Crystal & Space group & System & Method & Remark & Result & measured \\
\hline
Mo$_3$GaC$_2$ & No. 194 & - & DFT (r2SCAN) & - & density 8.72 g/cm³; states at Fermi level 0.52 per eV per atom & - \\
TaFe2AlC2 & P63/mmc & - & DFT (r2SCAN) & - & volume 11.0 Å³/atom & - \\
Ag$_4$NiTe$_4$ & No. 2 & - & r2SCAN+rVV10 & - & volume 22.9 Å³/atom & - \\
antiperovskite Ba3SnO & Pm-3m & - & HSE06 with spin-orbit coupling & - & calculated band gap 0.00 eV & - \\
Ba₃YInSb₄ & No. 33 & - & DFT (r2SCAN) & - & formation energy -1.12 eV/atom & - \\
SbAsS$_3$(102) slab & No. 62 & - & r2SCAN+rVV10 & - & surface energy 0.26 J/m2 & - \\
Cs$_7$Sn$_7$SbSe$_{12}$(3$\bar{1}$$\bar{2}$1) slab & No. 146 & - & r2SCAN+rVV10 & perhaps lowered by a distortion & surface energy 0.19 J/m2 & - \\
Li$_3$O$_2$ & No. 194 & - & DFT (r2SCAN) & the magnetic order is undecided & net magnetic moment 0.20 μB/atom & - \\
Tl$_4$PbTe$_3$ & No. 140 & - & r2SCAN+rVV10 & - & density 9.05 g/cm³; cohesive energy 2.90 eV/atom & density 9.161 g/cm³ (tetragonal, calculated from measured lattice parameters, X-ray) \\
La2Co4Cu5Ag & C2/m & - & DFT (r2SCAN) & the magnetic order is undecided & largest atomic moment 1.87 μB; magnetisation 0.35 T; size of the spin polarisation at Fermi level 23 %; lead of parallel spins over the best other order 1 meV per magnetic atom & - \\
CdCr2SeS3 & Imm2 & (211) surface & DFT (r2SCAN) & may be polar & surface energy 0.82 J/m2 & - \\
FeCoAs$_2$ & No. 11 & - & DFT (r2SCAN) & - & formation energy -0.13 eV/atom & - \\
Y$_2$MoO$_6$ & No. 4 & - & the learned potential PET-MAD, at its own relaxed structure and not DFT's & - & volume in a learned potential, at its own relaxed structure 13.24 Å³ per atom; formation energy in a learned potential, at its own relaxed structures -3.177 eV per atom; energy above rivals in a learned potential, at its own relaxed structures 44 meV per atom & Y2MoO6 (C2/c): volume 12.70 Å³/atom (diffraction) \\
Mg$_3$VO$_4$ & No. 65 & - & DFT (r2SCAN) & - & calculated band gap 2.08 eV & - \\
RuIr$_{11}$ & No. 2 & - & DFT (r2SCAN) & - & net magnetic moment 0.00 μB/atom & - \\
YNb2O3 & P-1 & - & DFT (r2SCAN) & - & density 6.50 g/cm³; cohesive energy 6.96 eV/atom; states at Fermi level 0.216 per eV per atom & - \\